DFT results

Crystal	Symmetry	Case	Functional	Remark	Result	measured
V2ZnPd5	I4/mmm	-	vdW-DF2	-	theoretical band gap 0.0 eV	-
RuTi2Zn	P4/mmm	-1% [001] uniaxial strain	GGA-PBEsol	without LO-TO splitting	highest zone-center phonon 311 cm-1	-
CdI2-type S2Si	-	+0.5% [11-20] uniaxial strain	PET-OMat-S+D3(BJ) (machine-learned potential)	without LO-TO splitting	highest zone-center phonon 571 cm-1	unstrained S2Si (bulk chain structure of edge-sharing tetrahedra, Ibam): highest zone-centre phonon 630 cm⁻¹ (Raman)
AlCu2GaSSe3	P1	-	r2SCAN+D3(BJ)	doubtful: it includes the strain energy of another functional's geometry	energy of mixing from Cu2GaAlSe4 and Cu2GaAlS4 in the I-4 structure 3.679 meV/atom	-
beta-NaFeO2-type MgN2Si	-	(100) plane strained biaxially by +0.75%	r²SCAN	-	volume 11 Å³/atom	-
TaMnPt2	Fmmm	-	HSEsol	-	density of states within about 0.4 eV of the Fermi level 0.410 states/eV per atom; spin polarisation near the Fermi level -45.12 %; largest spin moment on one atom 4.001 μB	-
Al6Ba2InMg	C222	-	r²SCAN	-	density of states within about 0.4 eV of the Fermi level 0.259 states/eV per atom; highest zone-centre vibration of the computed cell 326.5 cm⁻¹; energy of mixing from BaMgAl3 and BaInAl3 in the I-4m2 structure -8.139 meV/atom	-
BN3Zr4	Pm-3m	-	PET-OMAD-S (machine-learned potential)	-	longitudinal speed of sound in a polycrystal 7.586 km/s; transverse speed of sound in a polycrystal 4.491 km/s; elastic Debye temperature 641.3 K	-
AsGaInP	P3m1	-	SevenNet-l3i5 (machine-learned potential)	-	formation energy -0.3 eV/atom	-
Al2InN4Y	I-4	(001) plane strained biaxially by +3%	r²SCAN	-	theoretical band gap 2.1 eV	-
Ag2BaTe2	P-3m1	-	HSE	-	volume 32 Å³/atom	-
LiNaO4Rb2Zn2	Cm	-	r²SCAN	-	density 4.354 g/cm³; mean distance to the nearest neighbour 2.157 Å; lattice constant a 12.06 Å; lattice constant b 3.438 Å; lattice constant c 8.642 Å; β of the conventional cell 122.6 °	-
S2SeTeZn4	I-4	-	rSCAN	-	volume 22 Å³/atom	-
CdCs2O4Zr	I-4	-	r²SCAN	doubtful	hole mass (harmonic mean over directions) 2.917 m_e	-
GeSi3W2	P4/nmm	-	GGA-PBEsol	without LO-TO splitting	highest zone-center phonon 430 cm-1	-
Mo4S7Te	R3m	-	DFT-LDA	-	lowest optical phonon at the zone centre (negative if imaginary) 90.59 cm⁻¹	-
Na2Zn2GeSn	P-6m2	-	PET-OMat-S (machine-learned potential)	-	bulk modulus 36 GPa	-
HfCo2Ag	P4/mmm	-	PBEsol+DMFT	-	largest lasting moment of a d shell in the paramagnet 0.400 μB; largest instantaneous moment of a d shell 1.440 μB; mass enhancement of the quasiparticles 1.769	-
Mg2N4SiSn	I-42m	-4.5% [100] uniaxial strain, lateral dimensions fixed	r2SCANh	-	theoretical band gap 2.8 eV	-
P2Pt3	P-4m2	-	HSEsol	-	theoretical band gap 0.0 eV	-
hcp Co	P63/mmc	-2% uniaxial strain along [1-100]	mBEEF	doubtful: this method may have relaxed the cell to another structure than the given one	volume 11 Å³/atom	unstrained Co (P63/mmc): volume 11.08 Å³/atom (diffraction)
Co4FeTi3	Im-3m	-	WC	-	density of states within about 0.2 eV of the Fermi level 1.583 states/eV per atom; spin polarisation near the Fermi level -22.15 %; largest spin moment on one atom 2.655 μB	-
chalcopyrite AgInSe2	-	(110) plane strained biaxially by +1.5%	GGA-PBEsol	-	lowest optical phonon at the zone centre (negative if imaginary) 28.83 cm⁻¹	-
AlGa3N4	R3m	+1.6% [11-20] uniaxial strain, lateral dimensions fixed	GGA-PBEsol	-	lowest optical phonon at the zone centre (negative if imaginary) 103.3 cm⁻¹	-